Calculations on SrAl2Po4 in I422 with PET-MAD-S 1.6 (machine-learned potential) yield an arithmetic mean of the Voigt and Reuss shear moduli of 13.61 GPa, a modulus of elasticity (Hill average) of 34.42 GPa, a single-crystal elastic constant C11 of 31.56 GPa, a single-crystal elastic constant C12 of 19.47 GPa, a single-crystal elastic constant C13 of 15.39 GPa and a single-crystal elastic constant C33 of 62.41 GPa. With DFT-r2SCAN, we obtain for tetragonal Sc3Ga in I4/mmm, #139 a (ρλ)_c of 45.09 10⁻¹⁶ Ω m². Calculations on BiAsO4 in Pbcn with DFT-HSE06 yield a volume of 13.1 Å^3/atom. Experimentally, BiAsO4 (P21/c) has a volume of 13.35 Å³/atom (diffraction). Calculations on tetragonal TaIr2Cu in I4/mmm, #139 (+1.6% equibiaxial strain in (001), other strain components zero) with r²SCAN+SOC yield a theoretical bandgap energy of 0.00 eV. With DFT-HSE06, we obtain for tetragonal Ag2HgGeS4 in I-42m, #121 a CBM effective mass of 0.15 m_e. Calculations on rhombohedral Sr2Cu3Ge in R-3m, #166 with DFT-HSE06 yield a wavenumber of the lowest-lying optical phonon at the Brillouin zone centre (negative if imaginary) of 54.70 cm^-1. With DFT-r2SCAN, we obtain for tetragonal CaBeF4 in I4_1/a, #88 (sheared by +3.6% between the [110] and [001] axes) a theoretical minimum direct band gap of 9.072 eV. Calculations on tetragonal CsNa2TaS4 in I-42m, #121 with DFT-PBEsol yield a volume of 28.7 Å^3/atom. Calculations on cubic CaMgIn2 in Fm-3m, #225 with TPSS yield a volume of 25.3 Å^3/atom. Calculations on tetragonal Ag2Cu2TiTe4 in I-42m, #121 with WC yield a theoretical bandgap energy of 0.97 eV. Calculations on Zn2SiO4 phase II with DFT-HSE06 yield a volume of 11.4 Å^3/atom. Experiment gives Zn2SiO4 (R-3) a volume of 12.42 Å³/atom (diffraction). Calculations on rhombohedral KNaSe6At2 in R3, #146 with DFT-PBEsol yield a hole effective mass (harmonic mean over directions) of 0.620 m_e, a single-crystal elastic constant C11 of 14.08 GPa, a single-crystal elastic constant C12 of 12.20 GPa, a single-crystal elastic constant C13 of 4.68 GPa and a single-crystal elastic constant C33 of 5.26 GPa. Calculations on half-Heusler TiIrSb in F-43m, #216 (P = 2 GPa) with HISS (remark: without LO-TO splitting) yield a highest phonon wavenumber at q = 0 (without LO–TO splitting) of 248 cm^-1. With r²SCAN+SOC, we obtain for orthorhombic HfNb2C2 in Immm, #71 a volume of 13.9 Å^3/atom. With DFT-r2SCAN, we obtain for orthorhombic IrInS in Pmn2_1, #31 a ρ of 10.12 g/cm³, a nearest-neighbor distance averaged over all atoms of 2.420 angstrom, a cell length a of 3.037 angstrom, a lattice parameter b of 5.729 angstrom, a unit-cell parameter c of 6.392 angstrom and a mean distance between the indium site and the 6 closest atoms of 2.825 angstrom. With SevenNet-0 (machine-learned potential), we obtain for NbS in Pm-3m a wavenumber of the lowest-lying optical phonon at the Brillouin zone centre (negative if imaginary) of -118.0 cm^-1. Calculations on YCoIrGe2 in I-4m2 with DFT-r2SCAN yield a single-crystal elastic constant C33 of 247.1 GPa, a single-crystal elastic constant C44 of 85.62 GPa, a Poisson's ratio (Voigt–Reuss–Hill average) of 0.270, an aggregate compressional wave velocity V_P of 5.196 km s⁻¹, a polycrystalline transverse sound velocity of 2.917 km s⁻¹ and a Debye temperature from elastic constants of 378.6 K. Calculations on CoPd8 in I4/mmm with DFT-HSE06 yield a magnetic moment per atom of 0.59 μB per atom. Calculations on tetragonal MgYNO in P4/mmm, #123 with DFT-HSE06 yield a theoretical minimum direct band gap of 2.195 eV. With TM, we obtain for CaSe2 in Cmcm a formation energy of -1.22 eV per atom. With DFT-HSE06, we obtain for rhombohedral WTe2 in R3m, #160 a theoretical bandgap energy of 1.25 eV. In experiments on WTe2 (Pmn21), the band gap is 0.07 eV (nanostructure, 1 layer, micro-focus laser ARPES at 30-40 K). With DFT (LDA), we obtain for rhombohedral Mg5SSe3Te in R3m, #160 a theoretical minimum direct band gap of 1.140 eV. Calculations on tetragonal Cs2ThBrCl4I in I4mm, #107 with DFT-r2SCAN yield a ρ of 3.980 g/cm³, a nearest-neighbor distance averaged over all atoms of 3.010 angstrom, a cell length a of 7.934 angstrom, a unit-cell parameter c of 11.22 angstrom, a mean nearest-neighbour distance of Br of 2.851 angstrom and a mean nearest-neighbour distance of Cl of 2.675 angstrom. With optPBE-vdW, we obtain for tetragonal AgIn2PSe2 in I-4m2, #119 ((001) plane strained biaxially by -0.5%) (remark: without LO-TO splitting) a highest phonon wavenumber at q = 0 (without LO–TO splitting) of 295 cm^-1.